First-principles data

MoNi3 (P63/mmc); hybrid DFT (HSE06) (remark: without LO-TO splitting); top zone-centre optical mode: 267 1/cm
zinc-blende gallium mononitride (F-43m); DFT (PBEsol) (remark: without LO-TO splitting); top zone-centre optical mode: 534 1/cm [experiment: highest zone-centre phonon = 552 cm⁻¹]
AuCsKP (Ama2); MACE-MPA-0 (machine-learned potential) (remark: doubtful: it relaxed to a cell whose proportions differ from the given one's by over 8%; without LO-TO splitting); top zone-centre optical mode: 289 1/cm
NiSi (nickel monosilicide) (P6_3/mmc); DFT (r2SCAN) (remark: without LO-TO splitting); top zone-centre optical mode: 366 1/cm [experiment: NiSi (Pnma): highest zone-centre phonon = 398 cm⁻¹ (film, Raman scattering at room temperature)]
Mo2PtNi (Pmmm); PET-OMAD-S (machine-learned potential) (remark: without LO-TO splitting); top zone-centre optical mode: 229 1/cm
chalcopyrite zinc germanium diarsenide (I-42d); SevenNet-0 (machine-learned potential) (remark: without LO-TO splitting); top zone-centre optical mode: 227 1/cm [experiment: highest zone-centre phonon = 276 cm⁻¹ (room-temperature micro-Raman)]
RhSbSr (P6_3/mmc); PET-OMAD-S (machine-learned potential) (remark: without LO-TO splitting); top zone-centre optical mode: 230 1/cm
O3-LiMoO2; DFT (LDA) (remark: without LO-TO splitting); top zone-centre optical mode: 668 1/cm
AsGa3InSb3 (R3m), -4.5% equibiaxial strain in (0001), other strain components zero; DFT (r2SCAN) (remark: without LO-TO splitting); top zone-centre optical mode: 269 1/cm
K2HfTeO6 (Fm-3m); SevenNet-l3i5 (machine-learned potential) (remark: without LO-TO splitting); top zone-centre optical mode: 809 1/cm
OS3Si2 (C2), +3% equibiaxial strain in (010); hybrid DFT (HSE06) (remark: without LO-TO splitting); top zone-centre optical mode: 958 1/cm
NiAs-type RhBi (P63/mmc); MACE-MPA-0 (machine-learned potential) (remark: without LO-TO splitting); top zone-centre optical mode: 130 1/cm
ottemannite ditin trisulfide (Pnma); rVV10 (remark: without LO-TO splitting); top zone-centre optical mode: 294 1/cm
Sb2Se2SnTe2 (R3m); r²SCAN+rVV10 (remark: without LO-TO splitting); top zone-centre optical mode: 181 1/cm
ordered Si0.5Sn0.5 (P3m1); PET-OMat-S (machine-learned potential) (remark: without LO-TO splitting); top zone-centre optical mode: 336 1/cm
ordered Sn0.5Ge0.5Pb3 (P3m1); PET-MAD-S 1.6 (machine-learned potential) (remark: without LO-TO splitting); top zone-centre optical mode: 174 1/cm
MnPt4Ti2V (Cmmm); DFT (PBEsol) (remark: doubtful; without LO-TO splitting); top zone-centre optical mode: 283 1/cm
Cl2GaI (P-1), external pressure of 1 GPa; MACE-MPA-0+D3(BJ) (machine-learned potential) (remark: without LO-TO splitting); top zone-centre optical mode: 394 1/cm
Cu3Ni3Sn2 (Fmmm), +3% biaxial strain in the (100) plane, other dimensions held; DFT (r2SCAN) (remark: without LO-TO splitting); top zone-centre optical mode: 215 1/cm
Ag3Ga (Pm-3m), +0.8% equibiaxial strain in (111); PET-OMat-S (machine-learned potential) (remark: without LO-TO splitting); top zone-centre optical mode: 148 1/cm
Hf2S6Sn (P-3m1); optB88-vdW (remark: without LO-TO splitting); top zone-centre optical mode: 348 1/cm
Be3HgS3Se (R3m), uniaxially strained by +2% along [11-20]; DFT (r2SCAN) (remark: without LO-TO splitting); top zone-centre optical mode: 645 1/cm
C15 Cr2Ta; optB88-vdW (remark: without LO-TO splitting); top zone-centre optical mode: 407 1/cm
MoSe3TeZr (P3m1); r²SCAN+rVV10 (remark: without LO-TO splitting); top zone-centre optical mode: 286 1/cm
AgCuGa2Se4 (I-42m), in the unit cell of AgCuAl2Se4; vdW-DF-cx (remark: without LO-TO splitting); top zone-centre optical mode: 269 1/cm
BGaInP3 (P3m1); MACE-MPA-0 (machine-learned potential) (remark: without LO-TO splitting); top zone-centre optical mode: 593 1/cm
Al2As3Ga (Pmn2_1); PET-OMat-S (machine-learned potential) (remark: without LO-TO splitting); top zone-centre optical mode: 365 1/cm
ordered BeBr1.5I0.5 (Cm), in the unit cell of Be2Cl3I; PET-MAD-S 1.6+D3(BJ) (machine-learned potential) (remark: without LO-TO splitting); top zone-centre optical mode: 590 1/cm
Pb3HgS4 (P4/mmm); vdW-DF (remark: without LO-TO splitting); top zone-centre optical mode: 248 1/cm
VSi2 (Fddd); MACE-MPA-0 (machine-learned potential) (remark: without LO-TO splitting); top zone-centre optical mode: 422 1/cm
AlB3Ga3N7 (R3m); DFT (r2SCAN) (remark: without LO-TO splitting); top zone-centre optical mode: 1212 1/cm
CdF6SrZn (P312); DFT (PBEsol) (remark: without LO-TO splitting); top zone-centre optical mode: 421 1/cm